{"formula": "Ag2 Na1 O6 Pd3", "sg": "P2/m", "xc": "r2SCAN", "density [g/cm³]": 6.729, "mean distance to the nearest neighbour [Å]": 2.035, "lattice constant a [Å]": 4.378, "lattice constant b [Å]": 5.487, "lattice constant c [Å]": 6.925, "β of the conventional cell [°]": 104.0}
{"formula": "Au2 S4 Si1 Zn1", "sg": "I-4", "xc": "r2SCAN", "volume [Å³ per atom]": 20.4}
{"formula": "Cl1 Lu1 Mo1 O4", "sg": "P-1", "xc": "HSE06", "lattice constant a [Å]": 5.914, "lattice constant b [Å]": 6.451, "lattice constant c [Å]": 6.895, "density [g/cm³]": 5.192, "mean distance to the nearest neighbour [Å]": 1.952, "measured": "a = 5.914, c = 6.814 Å (on the paper's own axes)"}
{"formula": "Li2 Na1 Rb1 Te2", "sg": "P4mm", "xc": "PBEsol on HSE06 bands + spin-orbit coupling", "electron mobility at 300 K (mean over directions) [cm²/(V s)]": 83.68, "electron mobility at 300 K (in the basal plane) [cm²/(V s)]": 89.62, "electron mobility at 300 K (along c) [cm²/(V s)]": 71.81}